{"formula": "trigonal ordered Sn0.25Si0.25Ge0.5", "sg": "P3m1, no. 156", "xc": "DFT-PBEsol", "lattice constant a [Å]": 4.107, "lattice constant c [Å]": 13.61, "density [g/cm³]": 4.878, "mean distance to the nearest neighbour [Å]": 2.485}
{"formula": "orthorhombic ordered Hf0.75Ti0.25N", "sg": "Cmmm, no. 65", "case": "+2% biaxial strain in the (100) plane", "xc": "DFT-r2SCAN", "lattice constant a [Å]": 6.213, "lattice constant b [Å]": 9.094, "lattice constant c [Å]": 3.222, "density [g/cm³]": 11.66, "mean distance to the nearest neighbour [Å]": 2.236, "shortest distance from Hf to its first shell of neighbours [Å]": 2.238}
{"formula": "HfZrSe4", "case": "sheet, -3% uniaxial strain along a shortest lattice vector", "xc": "DFT-PBEsol", "lattice constant a [Å]": 3.621, "lattice constant b [Å]": 6.477, "mean distance to the nearest neighbour [Å]": 2.652, "height between the outermost atoms [Å]": 3.195, "shortest distance from Hf to its first shell of neighbours [Å]": 2.645, "longest distance from Hf to its first shell of neighbours [Å]": 2.660}
{"formula": "GaAlP2", "sg": "P3m1", "xc": "DFT (LDA)", "lattice constant a [Å]": 3.816, "lattice constant c [Å]": 12.57, "density [g/cm³]": 3.322, "mean distance to the nearest neighbour [Å]": 2.341}
{"formula": "indium(I) iodide (InI)", "case": "2D sheet", "xc": "DFT-PBEsol", "lattice constant a [Å]": 4.767, "mean distance to the nearest neighbour [Å]": 3.165, "height between the outermost atoms [Å]": 3.478, "shortest distance from In to its first shell of neighbours [Å]": 3.165, "longest distance from In to its first shell of neighbours [Å]": 3.385}
{"formula": "monoclinic ordered Cd0.6Zn0.4S0.6Se0.4", "sg": "Cm, no. 8", "xc": "DFT-r2SCAN", "lattice constant a [Å]": 13.44, "lattice constant b [Å]": 4.073, "lattice constant c [Å]": 10.06, "density [g/cm³]": 4.966, "mean distance to the nearest neighbour [Å]": 2.444, "β of the conventional cell [°]": 118.8}
{"formula": "rhombohedral RbLaS2 (rubidium lanthanum sulfide)", "sg": "R-3m, no. 166", "case": "+0.8% uniaxial strain along [0001]", "xc": "DFT-PBEsol", "lattice constant a [Å]": 4.258, "lattice constant c [Å]": 22.82, "density [g/cm³]": 4.012, "mean distance to the nearest neighbour [Å]": 3.005, "shortest distance from Rb to its first shell of neighbours [Å]": 3.361, "longest distance from Rb to its first shell of neighbours [Å]": 3.361, "experimental value": "unstrained RbLaS2 (R-3m): a = 4.292, c = 22.89 Å (Guinier powder diffraction)"}
{"formula": "tetragonal arsenic pentafluoride (AsF5)", "sg": "I4/m, no. 87", "case": "+0.8% biaxial strain in the (001) plane", "xc": "PBE+D3(BJ)", "remark": "doubtful", "lattice constant a [Å]": 6.586}
{"formula": "tetragonal ordered InP0.125As0.875", "sg": "I-42m, no. 121", "xc": "DFT-PBEsol", "lattice constant a [Å]": 6.065, "lattice constant c [Å]": 24.22, "density [g/cm³]": 5.495, "mean distance to the nearest neighbour [Å]": 2.611, "shortest distance from As to its first shell of neighbours [Å]": 2.630, "longest distance from As to its first shell of neighbours [Å]": 2.639}
{"formula": "cubic perovskite calcium hafnate", "case": "at 2 GPa", "xc": "DFT-PBE", "lattice constant a [Å]": 4.104, "density [g/cm³]": 6.402, "mean distance to the nearest neighbour [Å]": 2.222, "shortest distance from Ca to its first shell of neighbours [Å]": 2.902, "longest distance from Ca to its first shell of neighbours [Å]": 2.902, "change in volume [%]": -1.169}
{"formula": "cubic lead hafnate", "sg": "Pm-3m, no. 221", "xc": "DFT (LDA)", "lattice constant a [Å]": 4.064, "density [g/cm³]": 10.73, "mean distance to the nearest neighbour [Å]": 2.200}
{"formula": "Cd5Hg3Te8", "sg": "Cm", "xc": "DFT-PBE", "lattice constant a [Å]": 30.73, "lattice constant b [Å]": 4.700, "lattice constant c [Å]": 8.117, "density [g/cm³]": 6.211, "mean distance to the nearest neighbour [Å]": 2.869, "β of the conventional cell [°]": 94.95}